Calculated properties

Crystal; Space group; Case; Theory; Remark; Result; measured
fluorite-type Al2Cu; Fm-3m; -; EAM (force field); -; E − E(I4/mcm) 233.2 meV/atom; -
YAu5; P-62m; -; optB88-vdW; doubtful: the average over energy may be far from the value at the Fermi level itself, and can even change the other way; electronic density of states near the Fermi level (within about 0.2 eV) 0.451 states/eV per atom; -
YZnSn2; P4/nmm; -; PBEsol+U+SOC; -; electronic density of states near the Fermi level (within about 0.2 eV) 0.402 states/eV per atom; -
orthorhombic nickel germanide; -; -; r²SCAN; -; d_max from Ge to its first coordination shell 2.487 Å; -
tetragonal ReRb2CsO4; I-4; +2.4% isotropic strain within the (001) plane; r²SCAN; -; "lattice constant a 6.697 Å; lattice parameter c 7.962 Å; crystallographic density Dx 5.153 g/cm^3; average nearest-neighbor distance 2.242 Å; minimum distance from Re to its nearest neighbors 1.823 Å; d_max from Re to its first coordination shell 1.823 Å"; -
tetragonal In4AuAgSc6; I4/mmm; -; GGA-PBEsol; -; "elastic stiffness constant C33 98.41 GPa; elastic stiffness constant C44 59.11 GPa; Hill-averaged Poisson ratio 0.312; speed of sound (longitudinal, polycrystalline) 4.330 km s⁻¹; shear sound speed (polycrystalline) 2.262 km s⁻¹; Debye temperature ΘD from the average sound velocity 273.8 K"; -
rhombohedral NiIr2Ba; R3m; -; r²SCAN; -; lowest optical phonon frequency at Γ (imaginary shown as negative) 45.22 cm^-1; -
tetragonal Ga2AgAsTe2; I-4m2; -; r²SCAN; doubtful: the gap is so narrow that the bands may be inverted; hole effective mass (harmonic mean over directions) 0.079 mₑ; -
NbZrW; Imma; -; r²SCAN; -; "electron-phonon coupling strength λ 0.507; electron mean free path (EMFP) at 300 K 3.661 nm"; -
YMn2Zn; R3m; -; GGA-PBEsol; without LO-TO splitting; ω_max(Γ) 316 cm^-1; -
MgSnO3; P21/m; -2.4% uniaxial strain along [010]; HSE; -; V/N 12.9 Å³/atom; -
B2 GaCo; -; -; r2SCAN+rVV10; -; V/N 11.4 Å³/atom; volume = 11.92 Å³/atom (diffraction)
ZnSiO3; R3c; -; HSE; -; electron band mass 0.34 mₑ; -
MgCd2HgS4; Pm; +1.2% uniaxial strain along [001]; DFT-LDA; -; "strain energy Es 0.477 meV/atom; tension-positive uniaxial stress 0.607 GPa"; -
orthorhombic Al2GaB2Sb5; Imm2; -; PET-OMAD-S (machine-learned potential); -; formation energy 0.19 eV per atom; -
cubic Cu2LaMg; Fm-3m; +1.2% isotropic strain within the (111) plane; HSE12s; without LO-TO splitting; ω_max(Γ) 208 cm^-1; -